DFT results

Q: What does r2SCAN meta-GGA give for orthorhombic lithium thioindate?
A: The V/N is 22.9 Å³ per atom.
Experimentally, it has a volume of 22.43 Å³/atom (diffraction).

Q: What does PET-MAD-S 1.6 (machine-learned potential) give for Hf2S [P63/mmc] (at 8 GPa)?
A: The V/N is 18.1 Å³ per atom.

Task: estimate the PBE+D3(BJ) result for ordered In0.25Ga0.75S [#156].
Answer: V/N 22.8 Å³ per atom

Q: What does GFN1-xTB (tight binding) give for GaAl3PSbAs2 [Amm2]?
A: The V/N is 23.0 Å³ per atom.

Task: estimate the r2SCAN meta-GGA result for AgCuPdSn [#160] (P = 12 GPa).
Answer: V/N 15.1 Å³ per atom

Task: estimate the PBE+D3(BJ) result for zinc-blende ZnS.
Answer: V/N 19.5 Å³ per atom
In the lab, it shows a volume of 19.84 Å³/atom (diffraction).

Q: What does PBE+D3(BJ) give for Nb2WMoS8 [#25] (+2% isotropic strain within the (010) plane)?
A: The V/N is 18.6 Å³ per atom.

Q: What does PBE+D3(BJ) give for ordered NiS0.5Te0.5 [#160] (-2.4% isotropic strain within the (0001) plane)?
A: The V/N is 16.3 Å³ per atom.

Q: What does DFT (PBEsol) give for InAuAl2P4 [#25]?
A: The V/N is 21.6 Å³ per atom.

Task: estimate the DFT (PBE) result for ordered GaSb0.5As0.5 [#25] (+2% isotropic strain within the (001) plane).
Answer: V/N 27.4 Å³ per atom

Task: estimate the DFT (PBEsol) result for NbRu4MoC6 [#187] (uniaxial strain ε = +3% along [0001]).
Answer: V/N 10.1 Å³ per atom

Q: What does r2SCAN meta-GGA give for Sr2HfRuO6 [#12] (+1.5% isotropic strain within the (001) plane)?
A: The V/N is 13.1 Å³ per atom.

Q: What does rVV10 give for MgHg3Zn2O6 [#156]?
A: The V/N is 15.0 Å³ per atom.

Q: What does DFT (PBEsol) give for La2FeTiO6 [#225]?
A: The V/N is 11.9 Å³ per atom.

Task: estimate the MACE-MPA-0 (machine-learned potential) result for InGaAl2O6 [#164].
Answer: V/N 10.5 Å³ per atom

Task: estimate the PBE+D3(BJ) result for 1T-tantalum disulfide [#164].
Answer: V/N 18.5 Å³ per atom
As measured, TaS2 (Fmm2) has a volume of 35.06 Å³/atom (diffraction).